Formula; Symmetry; System; observed; Functional; Result
Cs2HfF4Br2; C2/m; +3% biaxial strain in the (001) plane; -; r2SCAN; "lattice constant b 6.608 Å; lattice constant c 5.374 Å; density 4.288 g/cm³; mean distance to the nearest neighbour 2.366 Å; strain normal to the (001) plane -2.478 %"
Fe4Co3; I4/mmm; at 12 GPa; -; MEAM (force field); volume 11.1 Å³/atom
Ca2FeO3Cl; P4/nmm; -; volume = 14.44 Å³/atom (diffraction); r²SCAN+D3(BJ); volume 14.2 Å³/atom
PbGe3O8; C2/m; -0.8% uniaxial strain along [010]; -; PBEsol; volume 10.5 Å³/atom